First-principles data

[PET-OMat-S (machine-learned potential)] fluorite-type CoSi2 (space group Fm-3m): lowest ω_opt(Γ) (< 0 if imaginary) = 319.7 cm⁻¹
[DFT-PBEsol] Sn3SiGe5C9 (space group P31m): electron band mass = 0.32 m_0
[DFT-PBE] ordered In0.5Ga0.5S, two-dimensional (2D) nanosheet: electron band mass = 0.24 m_0
[PBE+D3(BJ)] zinc-blende InAs (space group F-43m), +6.75% shear strain between [001] and [110]: lowest ω_opt(Γ) (< 0 if imaginary) = 205.5 cm⁻¹
[DFT-PBEsol] Ti2PbBaO6 (space group Pmm2): enthalpy of formation = -2.8 eV per atom
[DFT-PBE] BAlP2 (space group P3m1): enthalpy of formation = -0.2 eV per atom
[r2SCAN+rVV10] AlB2N3 (space group C2/m): mean atomic volume = 10 A^3/atom
[SevenNet-l3i5 (machine-learned potential)] ordered In0.5Ga0.5P0.5As0.5 (space group P3m1): mean atomic volume = 25 A^3/atom
[DFT (LDA)] ordered HfS0.5Se1.5 (space group P3m1) (remark: doubtful: it includes the strain energy of another functional's geometry): enthalpy of formation = -1.5 eV per atom
[mBJ] HfAlLuO5 (space group Amm2), under an applied pressure of 6 GPa (remark: doubtful: the pseudopotential, basis or grid may have caused an error): theoretical minimum direct band gap = 5.382 eV
[DFT (LDA)] ordered In0.4Ga0.4Al0.2N (space group R3m), +2% [11-20] uniaxial strain (remark: doubtful): hole conductivity effective mass (directional harmonic mean) = 0.631 m_0
[MACE-MPA-0 (machine-learned potential)] lithium indium oxide (space group P-6m2): enthalpy of formation = -1.8 eV per atom
[DFT-PBEsol] silicon carbide (space group P6_3/mmc), under an applied pressure of 10 GPa: mean atomic volume = 8 A^3/atom [lab value: SiC (24-layer polytype, R3m) at ambient pressure: volume = 10.37 Å³/atom (diffraction)]
[DFT-PBEsol] elpasolite CLLC, shear strain of +2.25% between the [001] and [110] directions: mean electronic dielectric constant ε∞ = 3.025, direction-averaged n(0) = 1.739, lowest ω_opt(Γ) (< 0 if imaginary) = 10.94 cm⁻¹
[GW (G₀W₀@LDA)] AlCuF4 (space group Cmmm): theoretical energy band gap = 3.5 eV
[DFT (LDA)] nickel phosphorus triselenide (space group R3): total magnetic moment per atom = 0.0 μ_B/atom